Calculations on a neutral Al vacancy in ordered Al0.75In0.25N (space group Pm-3m) (32-atom cell) with PBE yield an average displacement of first-nearest-neighbor atoms away from the defect site of 0.192 Å and a maximum displacement of a host atom from its unrelaxed position of 0.210 Å.
With PET-OMat-S (machine-learned potential), we obtain for Cu substituting for Mg in MgZnO2 (space group P4/mmm) (1 in 8) a substitutional energy of 5.1 eV.
Calculations on CsCl-type SiCo (space group Pm-3m) with WC yield a magnetic moment of 0.3 μB/atom.
Calculations on SnGe3F8 (space group C2) with PBEsol yield a mass per unit volume of 4.186 g/cm³, an average distance from each atom to its closest neighbor of 1.936 Å, an a of 7.058 Å, a cell parameter along the b axis of 6.950 Å, a lattice constant c of 7.909 Å and an angle β between the conventional lattice vectors a and c of 92.48 degrees.
With PBEsol, we obtain for a neutral Sr antisite on the Te site (9-fold site) in HfSrSb2Te2 (space group Pmm2) (under -0.75% of biaxial strain in the (100) plane (on the ordered crystal's own axes), 24-atom cell) an average displacement of first-nearest-neighbor atoms away from the defect site of 0.099 Å and a maximum displacement of a host atom from its unrelaxed position of 0.381 Å.
With EAM (force field), we obtain for a (0001) slab of dhcp Co (10.1 Å film) a surface formation energy of 2.3 J/m². Measurements on Co (Fm-3m) find a mean surface energy of 2.282 J/m² (high temperature, near melting point).
With Stillinger-Weber (force field), we obtain for CdHg2Zn3Se3Te3 (space group P31m) a Hill-averaged shear modulus G_H of 20.74 GPa, a VRH Young's modulus of 55.35 GPa, a max. Γ phonon freq. (computed cell) of 304.5 cm^-1, a formation energy referenced to the P3m1 phases of HgZnSeTe and CdZnSeTe of 0.162 meV atom⁻¹, a Voigt-Reuss-Hill Poisson ratio ν_VRH of 0.334 and a polycrystalline longitudinal elastic wave velocity v_l of 3.544 km/s.
With r2SCAN+rVV10, we obtain for a (0001) slab of hexagonal La2O3 (6.2 Å film) a theoretical VBM–CBM gap of 4.4 eV. Experimentally, bulk La2O3 (P-3m1) has a band gap of 5.4 eV (single crystal, optical absorption edge).